Simulation summary

## Mg2Co3O5 in Imm2
PBEsol results
cell volume per atom: 11 Å3/atom

## CrZrHfN3 in No. 44, at 6 GPa
PBEsol results
remark: doubtful
cell volume per atom: 10 Å3/atom

## NiAg2Cu4 in I4mm, -1.5% biaxial strain in the (001) plane
vdW-DF-C09 results
cell volume per atom: 13 Å3/atom

## α-cristobalite silica in No. 92
revPBE+D3(BJ) results
cell volume per atom: 13 Å3/atom
lab value: volume 14.36 Å³/atom (301 K, diffraction)

## Li2Ti in No. 194
SevenNet-0 (machine-learned potential) results
cell volume per atom: 16 Å3/atom

## SnZnLi2S4 in No. 82
PBEsol results
cell volume per atom: 21 Å3/atom

## zinc-blende SiGe in F-43m, -1.6% biaxial strain in the (001) plane
optB88-vdW results
cell volume per atom: 22 Å3/atom

## δ-tungsten mononitride in No. 187
PW91 results
cell volume per atom: 10 Å3/atom
lab value: volume 10.23 Å³/atom (diffraction)

## nickel digermanide (NiGe2) in No. 164
PBE results
cell volume per atom: 16 Å3/atom

## Li4SiGeO6 in No. 8, +1.2% uniaxial strain along [001]
vdW-DF2 results
cell volume per atom: 11 Å3/atom

## NbHfSe2Te2 in No. 156
rev-vdW-DF2 results
cell volume per atom: 27 Å3/atom

## Be3ZnO3S in Pm
SevenNet-0 (machine-learned potential) results
cell volume per atom: 10 Å3/atom

## wurtzite cadmium telluride in No. 186, at 1.5 GPa
PBEsol results
cell volume per atom: 33 Å3/atom
lab value: CdTe (F-43m) at ambient pressure: volume 34.01 Å³/atom (diffraction)

## NaH2OCl in No. 63
PBEsol results
cell volume per atom: 14 Å3/atom

## ordered Hf0.5Zr0.5O2 in No. 88, +3% biaxial strain in the (001) plane
PBE results
cell volume per atom: 12 Å3/atom

## TiZrHfN3 in No. 156, -1.2% biaxial strain in the (0001) plane
PBEsol results
cell volume per atom: 11 Å3/atom

## La2ZnPbSi2 in Imm2
PBEsol results
cell volume per atom: 24 Å3/atom

## Ga7AlN8 in P-4m2
GFN1-xTB (tight binding) results
cell volume per atom: 13 Å3/atom

## Nb2NAsO in P2/m, at 6 GPa
MACE-MPA-0 (machine-learned potential) results
remark: doubtful: it relaxed to a cell whose proportions differ from the given one's by over 8%
cell volume per atom: 18 Å3/atom

## TiMoH in Cm, -2% uniaxial strain along [001]
PET-OMAD-S (machine-learned potential) results
cell volume per atom: 11 Å3/atom

## Co3Rh in No. 65, -0.8% biaxial strain in the (010) plane
MACE-MPA-0 (machine-learned potential) results
cell volume per atom: 12 Å3/atom

## SrKN in No. 131
PET-MAD-S 1.6 (machine-learned potential) results
cell volume per atom: 26 Å3/atom

## Cu3Pt2Co3 in No. 115
MACE-MPA-0 (machine-learned potential) results
cell volume per atom: 13 Å3/atom

## strontium subnitride (Sr2N) in No. 166
optB88-vdW results
cell volume per atom: 29 Å3/atom